Calculated properties

1. random zinc-blende Cd0.917Zn0.083Te alloy: r2SCAN unit cell parameter a 6.519 Å, average Cd-Te bond length 2.837 Å, average Te-Zn bond length 2.675 Å
2. wurtzite Al0.67Sc0.33N with Zn on 6.25% of the cation sites and compensating vacancies on 2.08% of the N sites, stress-free, one quasi-random Al29Sc16Zn3N47 cell: r2SCAN (remark: not checked against measurements) cell length a 3.278 Å, c 5.025 Å
3. Be-doped rock-salt MgO (4 Be replacing Mg in 16 formula units), one quasi-random cell, (111) film at +1% biaxial strain, space group P1, pseudocubic axes a ≤ b ≤ c: LDA (remark: not checked against measurements; for one orientation of the dopants) a-axis length 4.137 Å, b 4.141 Å, lattice constant c 4.165 Å, volume per f.u. 17.82 Å3, largest deviation of α, β or γ from 90° 1.9 deg
4. polar orthorhombic (Pca21) Hf0.5Zr0.5O2 with In on 6.25% of the cation sites and Ta on 6.25% of the cation sites, stress-free, one quasi-random Hf14Zr14In2Ta2O64 cell: r2SCAN (remark: not checked against measurements) cell length a 5.268 Å, lattice parameter b 5.044 Å, c 5.078 Å
5. rock-salt MgO with 4 Ba for Mg in 16 formula units, one quasi-random cell, stress-free, space group P1, pseudocubic axes a ≤ b ≤ c: LDA (remark: not checked against measurements; the rock-salt cell is probably only metastable; the rock-salt cell is partly reconstructed) a-axis length 4.565 Å, b 4.671 Å, lattice constant c 4.702 Å, volume per f.u. 25.03 Å3, largest deviation of α, β or γ from 90° 2.2 deg
6. Al$_{0.67}$Sc$_{0.33}$N:B (16.7 cat%), layered hexagonal structure with the layers fixed flat, stress-free, one quasi-random Al24Sc16B8N48 cell: PBEsol (remark: not checked against measurements) cell length a 3.296 Å, c 4.558 Å
7. layered hexagonal phase of Al$_{0.75}$Sc$_{0.25}$N with germanium on 12.5% of the cation sites and a compensating cation-vacancy concentration of 4.17% of those sites, constrained to stay flat, stress-free, one quasi-random Al28Sc12Ge6N48 cell: r2SCAN+rVV10 (remark: not checked against measurements) cell length a 3.400 Å, c 4.297 Å
8. layered hexagonal AlN (held flat) where O fills 6.25% of the anion sites and compensating vacancies fill 2.08% of the cation sites, stress-free, Al47N45O3 cell: PBEsol (remark: not checked against measurements) cell length a 3.301 Å, c 4.131 Å
9. AlN:Sc (41.7 cat%), layered hexagonal structure with the layers fixed flat, clamped to the wurtzite phase's (0001) plane at +3% biaxial strain, one quasi-random Al28Sc20N48 cell: LDA (remark: not checked against measurements) cell length a 3.401 Å, c 4.291 Å
10. Pca2₁ Hf$_{0.5}$Zr$_{0.5}$O$_2$ with 6.25% Sc on cation sites and 3.12% F on anion sites, stress-free, one quasi-random Hf15Zr15Sc2O62F2 cell: r2SCAN (remark: not checked against measurements) cell length a 5.263 Å, lattice parameter b 5.049 Å, c 5.083 Å
11. calcium and silicon co-doped GaN, rocksalt phase, at 4.17% and 4.17% of the cation sites, respectively, stress-free, one quasi-random Ga44Ca2Si2N48 cell: r2SCAN+rVV10 (remark: not checked against measurements) cell length a 4.230 Å
12. cubic magnesium in Im-3m: r2SCAN (remark: the lattice has imaginary phonons at 295 K in one or more functionals) cell length a 3.557 Å
13. Al$_{0.67}$Sc$_{0.33}$N:Ga (16.7 cat%), layered hexagonal structure with the layers fixed flat, stress-free, one quasi-random Al24Sc16Ga8N48 cell: r2SCAN cell length a 3.439 Å, c 4.354 Å
14. rock salt ZnO with Li on 8.33% of the cation sites and Ga on 8.33% of the cation sites, stress-free, one quasi-random Zn40Li4Ga4O48 cell: LDA (remark: not checked against measurements) cell length a 4.196 Å
15. (Zn, V)-codoped w-AlN with Zn on 4.17% and V on 2.08% of cation sites, stress-free, one quasi-random Al45Zn2VN48 cell: r2SCAN (remark: not checked against measurements) cell length a 3.116 Å, c 4.991 Å
16. layered hexagonal ZnO, held flat, clamped to the wurtzite phase's (0001) plane at +3% biaxial strain: r2SCAN (remark: not checked against measurements) cell length a 3.333 Å, c 4.643 Å
17. cubic LiPt$_7$ in Fm-3m: r2SCAN cell length a 7.7973 Å; vs measured: a = 7.725 Å (diffraction)
18. GaN with dual cation substitution by Ca (25%) and Si (25%) in the layered-hexagonal (h-BN-type) phase, layers held planar, stress-free, one quasi-random Ga24Ca12Si12N48 cell: LDA (remark: not checked against measurements) cell length a 3.402 Å, c 4.593 Å
19. layered hexagonal phase of ZnO with scandium on 4.17% of the cation sites and a compensating cation-vacancy concentration of 2.08% of those sites, constrained to stay flat, stress-free, one quasi-random Zn45Sc2O48 cell: r2SCAN cell length a 3.429 Å, c 4.468 Å
20. Re3B in Cmcm: PBEsol (remark: the lattice has imaginary phonons at 295 K in one or more functionals) cell length a 2.8824 Å, b 9.3268 Å, lattice constant c 7.2688 Å; vs measured: a = 2.89, b = 9.313, c = 7.258 Å (diffraction, on the paper's own axes)
21. orthorhombic potassium in Cmcm, axes a < b < c: PBEsol (remark: in the main functional it relaxed into a higher symmetry) cell length a 4.653 Å, b 8.057 Å, lattice constant c 15.186 Å
22. hexagonal BaPt in P6$_3$/mmc: PBEsol cell length a 5.003 Å, lattice constant c 5.394 Å; vs measured: a = 5.057, c = 5.42 Å (293 K, diffraction)
23. wurtzite Al$_{0.75}$Sc$_{0.25}$N co-doped with Zn on 2.08% of cation sites and O on 2.08% of anion sites, stress-free, one quasi-random Al35Sc12ZnN47O cell: LDA (remark: not checked against measurements) cell length a 3.200 Å, c 4.958 Å
24. tetragonal YCoGa$_5$ in P4/mmm: r2SCAN cell length a 4.187 Å, lattice constant c 6.764 Å; vs measured: a = 4.218, c = 6.805 Å (HoCoGa5 type)